compound  symmetry  case  functional  remark  result  measured
Cd$_2$SnMgO$_4$  Imm2  -  HSE06  -  computed bandgap energy 1.05 eV  -
CeSn  I4$_1$/amd  -  PBEsol+SOC  -  density of states N(E) averaged over approximately E$_F$ ± 0.2 eV 3.753 states/eV per atom; highest spin moment of any atom 0.421 μ_B; largest absolute orbital contribution to an atom's magnetic moment 0.313 μ_B  -
HfMoS3Te  P3m1  -  r2SCAN  doubtful: it includes the strain energy of another functional's geometry  enthalpy of formation -0.91 eV per atom  -
GaBiV$_2$O$_8$  P$\bar{1}$  -  PBEsol  -  enthalpy of formation -2.04 eV per atom  -
MgFeIr$_2$  Fm$\bar{3}$m  -  HSE06  doubtful: it includes the strain energy of another functional's geometry  enthalpy of formation -0.44 eV per atom  -
YNi$_2$B$_2$  Fddd  uniaxial [001] strain of +2%  v2-sregTM  -  density of states N(E) averaged over approximately E$_F$ ± 0.2 eV 0.603 states/eV per atom  -
Cr3C2  Cmcm  -1.2% uniaxial strain along [010]  LDA  -  density of states N(E) averaged over approximately E$_F$ ± 0.2 eV 0.737 states/eV per atom  -
Cr4ZrSe8  P-3m1  +0.75% biaxial strain in the (0001) plane  HSE06  -  computed bandgap energy 0.00 eV  -
CuMoO$_4$  Cmcm  -  PET-OMat-S (machine-learned potential)  -  average volume per atom 13.5 A^3/atom  CuMoO4 (P-1): volume = 12.68 Å³/atom (diffraction)
NbRu2CoAl2  Pmma  -  r2SCAN  -  net magnetization 0.04 μ_B/atom  -
MnFeZn$_2$  I4/mmm  external pressure of 3 GPa  HISS  -  net magnetization 1.75 μ_B/atom  -
Ca$_9$Te$_2$SeC$_9$  P$\bar{6}$2m  -  PBEsol+D3(BJ)  -  computed smallest direct gap 1.260 eV  -